* orthorhombic Ti2N2ClBr (Pmm2), +1.5% isotropic strain within the (001) plane: GW (G₀W₀@PBEsol) computed direct gap Eg,dir 1.543 eV
* Sr2CaMoO6 (I4/m): DFT (PBEsol) V/N 13.6 A^3/atom; vs lab value: Sr2CaMoO6 (P21/c): volume 13.79 Å³/atom (diffraction)
* InGa2As3 (I-4m2): GFN1-xTB (tight binding) elastic stiffness coefficient c44 26.96 GPa, ν_VRH 0.332, Vickers hardness HV from an empirical formula 3.475 GPa, polycrystalline longitudinal elastic wave velocity vl 4.112 km/s, polycrystalline shear wave velocity 2.064 km/s, Debye characteristic temperature from elastic data 237.1 K
* hexagonal ordered Cd0.5Zn0.5S (P6_3mc), +1% isotropic strain within the (10-10) plane: Stillinger-Weber (force field) strain energy per atom 1.976 meV atom⁻¹, average of the two in-plane principal stresses (tension taken as positive) 1.404 GPa
* monoclinic HfNbNO3 (P2_1): GW (G₀W₀@PBEsol) computed band gap 3.69 eV
* triclinic calcium magnesium iron oxide Ca2Mg2Fe9O17 (P1): PBE+U net spin moment 0.47 μB/atom
* tetragonal Zr2Ge2SeS (P4mm): PET-OMAD-S (machine-learned potential) (remark: without LO-TO splitting) highest phonon wavenumber at q = 0 (without LO–TO splitting) 264 cm⁻¹
* In3Cu5O4 (Pm): DFT (PBE) V/N 16.8 A^3/atom
* rhombohedral aluminum gallium magnesium oxide AlGaMgO4 (R3m): DFT (PBE) εs 14.1
* wurtzite AlAs (P63mc), +3.6% biaxial strain in the (10-10) plane, other dimensions held: HSE06@PBE computed band gap 1.97 eV; vs lab value: unstrained AlAs (F-43m): band gap 2.17 eV (298 K)
* niobium tin telluride NbSnTe4, two-dimensional structure: DFT (r2SCAN) work function Φ 5.02 eV
* tetragonal molybdenum hydride MoH (P4_2/mmc): DFT (PBE) theoretical density 8.445 g/cm³, average nearest-neighbor distance 1.837 angstrom, unit-cell edge length a 2.965 angstrom, c 4.338 angstrom, average Mo-site bond length (4 nearest neighbors) 1.837 angstrom